HfZr2Nb2N5 [#160], +1.6% biaxial strain in the (0001) plane by revTPSS -> calculated band gap 0.00 eV
hexagonal diamond Si [#194] by DFT-PBEsol -> calculated band gap 0.29 eV [experiment: optical gap 1.2 eV (4H, single crystal)]
PtTe2, isolated sheet by DFT-HSE06 -> calculated band gap 1.15 eV
Ga2AlN3 [#156], +2% biaxial strain in the (0001) plane by HSEsol -> calculated band gap 3.36 eV [experiment: Ga2AlN3 (alloy, P63mc): band gap 4.09 eV (film, photoluminescence peak)]
TiTaMo4 [#38], +2.4% uniaxial strain along [001] by DFT-r2SCAN -> calculated band gap 0.00 eV
PbSnSSe [#160], +1.6% biaxial strain in the (0001) plane by DFT (LDA) -> calculated band gap 0.00 eV
Pb3GeS4 [#123] by DFT-PBEsol -> calculated band gap 0.00 eV
GdAlO3 [#156] by r2SCANh -> calculated band gap 3.95 eV [experiment: GdAlO3 (Pnma): optical gap 7.08 eV (host exciton energy)]
W4Mo3 [#12], +1.5% uniaxial strain along [001] by DFT-PBE -> calculated band gap 0.00 eV
orthorhombic PdS2 [Pbca], -1% biaxial strain in the (001) plane by rev-vdW-DF2 -> calculated band gap 0.00 eV [experiment: unstrained PdS2 (Pbca): band gap 0.7 eV]
ordered In0.5Al0.5N [#156], +1% uniaxial strain along [0001] by GLLB-SC -> calculated band gap 1.79 eV [experiment: In0.5Al0.5N (alloy, wurtzite, P63mc): optical gap 2.56 eV (film, sputtered on sapphire, degenerate n-type 10^20-10^21 cm-3, Burstein-Moss shifted)]
SrHCl [P4/nmm] by HSE06@PBE -> calculated band gap 5.11 eV
chalcopyrite CuGaSe2 [I-42d] by PBE+rVV10L -> calculated band gap 0.18 eV [experiment: band gap 1.68 eV (chalcopyrite)]
C40 TiSi2 [P6222] by optB88-vdW -> calculated band gap 0.00 eV [experiment: TiSi2 (ε): band gap 0 eV (metallic, no gap)]
rock-salt MgS [Fm-3m], +3% biaxial strain in the (001) plane, other dimensions held by HSE06@PBE -> calculated band gap 3.57 eV
In3GaSb2P2 [#35], at 3 GPa by DFT-PBEsol -> calculated band gap 0.00 eV
BiTaF8 [#65] by RPBE -> calculated band gap 3.09 eV
ordered Cd0.5Hg0.5Se [#115], -1.5% biaxial strain in the (001) plane by DFT-PBE -> calculated band gap 0.00 eV
TlInS3 [#160], -1% biaxial strain in the (0001) plane by DFT (LDA) -> calculated band gap 0.00 eV
ordered Ge0.5Si0.5O2 [#44] by HSE06@PBE -> calculated band gap 6.16 eV
ordered Ge0.25Sn0.75O2 [#71] by DFT-HSE06 -> calculated band gap 2.82 eV
tausonite (SrTiO3), +1.5% biaxial strain in the (001) plane, other dimensions held by DFT-r2SCAN -> calculated band gap 2.18 eV [experiment: unstrained SrTiO3 (Pm-3m): band gap 3.2 eV (298 K)]
Y2Sc2AlN5 [Cm], -3.6% uniaxial strain along [100] by r2SCAN+rVV10 -> calculated band gap 0.80 eV
HfZr2S6 [#164] by rev-vdW-DF2 -> calculated band gap 0.00 eV